First-principles data

* tetragonal SrAuSi3 (I4mm): LAK longitudinal acoustic velocity (vL) 4.87 km/s, transverse speed of sound 2.68 km/s, T_Debye 328 K; vs experiment: Debye temperature 410 K (polycrystal, calorimetric, low-temperature specific heat)
* YbB6 (Pm-3m): r2SCAN+D4 longitudinal acoustic velocity (vL) 7.04 km/s, transverse speed of sound 3.98 km/s, T_Debye 563 K; vs experiment: Debye temperature 763 K